Calculated properties

cubic B$_{4}$As$_{3}$N (P$\bar{4}$3m) was studied in GFN1-xTB (tight binding), where its volume equals 11.3 Å3/atom.
Within SOGGA, rhombohedral Ga$_{3}$Al$_{2}$P$_{4}$Bi (R3m) is found to have a density of states within about 0.2 eV of the Fermi energy of 0.128 states/eV per atom.
Within PBEsol, Pt3Au (P4/mmm) is found to have an ab-plane ρ × λ of 5.312 10⁻¹⁶ Ω m² and a (ρλ)_c of 5.809 10⁻¹⁶ Ω m².
Within LDA, Lu2SSe2 (Immm) is found to have a volume of 24.1 Å3/atom.
monoclinic SiSSe (C2/m) (-4.5% biaxial strain parallel to (001), zero out-of-plane strain) was studied in LDA+SOC, where its computed minimum direct band gap equals 2.396 eV.
Within LDA, ZrCuSn (P63mc) is found to have a volume of 17.9 Å3/atom.
Within PET-OMat-S (machine-learned potential), tetragonal HfTaRh$_{6}$ (P4/mmm) is found to have a shear modulus (VRH average) of 133.5 GPa, a Hill Young's modulus E$_{H}$ of 337.6 GPa, a C$_{11}$ of 438.2 GPa, a C$_{12}$ of 98.84 GPa, a C$_{13}$ of 178.3 GPa and a C$_{33}$ of 366.8 GPa.
N2SeS2O2 (C2/c) (at 2 GPa) was studied in rVV10 (remark: without LO-TO splitting), where its highest phonon wavenumber at q = 0 (without LO–TO splitting) equals 1118 cm-1.
Within PET-OMat-S (machine-learned potential), NiAg2Si (I-4m2) is found to have an E$_{f}$ of 0.16 eV atom⁻¹.
Within BLYP+D3, tetragonal KBa$_{2}$PO (P4/mmm) is found to have an effective mass of electrons of 0.22 m_e.
Within WC, tetragonal TiPdAu (I4mm) is found to have a density of states within about 0.2 eV of the Fermi energy of 0.520 states/eV per atom and a ⟨v$_{F}$⟩ of 3.628 10⁵ m/s.
hexagonal AlB$_{2}$N$_{3}$ (P6$_{3}$mc) (at a pressure of 8 GPa) was studied in r²SCAN, where its volume equals 7.2 Å3/atom.
tetragonal NbAg$_{2}$Cu (P4/mmm) was studied in r²SCAN, where its E$_{f}$ equals 0.51 eV atom⁻¹.
Mn3ZnC (Pm-3m) (-2.4% biaxial strain in the (110) plane) was studied in HSE06, where its density of states within about 0.2 eV of the Fermi energy equals 0.117 states/eV per atom, its spin polarization P close to the Fermi level equals 27.16 %, its largest on-site spin moment equals 3.641 Bohr magnetons, its strain-induced change in total energy equals 13.81 meV atom⁻¹ and its avg. in-plane stress (+ = tension) equals -7.038 GPa. In experiments on unstrained Mn3ZnC (Pm-3m), the ordered moment is 1.3 μB (powder, for Mn, 295 K, neutron diffraction).
Within WC, cubic magnesium silicide (+2.4% axial strain along [001] at fixed cross-section) is found to have a strain-induced change in total energy of 4.347 meV atom⁻¹ and a σ (uniaxial, tension positive) of 2.721 GPa.
Within TASK, monoclinic SrPb$_{5}$Te$_{6}$ (C2/m) is found to have a computed minimum direct band gap of 2.058 eV.